First-principles data

When LaIrCu [Imma] is calculated with PBEsol, the density of states within about 0.2 eV of the Fermi level is 0.488 states/eV per atom, the shear modulus (Hill average) is 43.79 GPa, the Young's modulus (Hill average) is 118.9 GPa, the Drude plasma energy (mean over directions) is 3.224 eV, the resistivity times mean free path, ρλ (mean over directions) is 19.80 10⁻¹⁶ Ω m² and the Poisson's ratio (Hill average) is 0.358.

When Al₅P₃Se₃ [Pmm2] is calculated with PBEsol, the bulk modulus is 57 GPa.

When CsMg4P3 [P4/mmm] (on the lattice of CsMg4As3) is calculated with PBEsol, the lowest optical phonon at the zone centre (negative if imaginary) is 24.63 cm⁻¹, the mean electronic relative permittivity is 6.678 and the long-wavelength refractive index (mean over directions) is 2.584.

We ran PBEsol on tetragonal palladous oxide [P4₂/mmc] and found that its elastic constant C44 is 28.04 GPa, its Poisson's ratio (Hill average) is 0.408, its longitudinal speed of sound in a polycrystal is 5.288 km/s, its transverse speed of sound in a polycrystal is 2.083 km/s and its elastic Debye temperature is 304.5 K.

We ran SevenNet-l3i5 (machine-learned potential) on Ba₂ScHfO₆ [Fm3̄m] and found that its longitudinal speed of sound in a polycrystal is 5.880 km/s, its transverse speed of sound in a polycrystal is 3.216 km/s and its elastic Debye temperature is 433.6 K.

We ran PBEsol on TiVSi [P4/nmm] (+2% uniaxial strain along [100], other dimensions held) (remark: without LO-TO splitting) and found that its top optical phonon is 406 cm-1.

When CaLa₂PtN [P4/mmm] is calculated with revTPSS, the density of states within about 0.2 eV of the Fermi level is 0.879 states/eV per atom.

In experiments on SrHfO3 (Pnma), the band gap is 6.1 eV (film, spectroscopic ellipsometry). We ran HSE06 on tetragonal strontium hafnium oxide [I4/mcm] (+1.5% biaxial strain in the (110) plane) and found that its calculated smallest direct gap is 5.560 eV.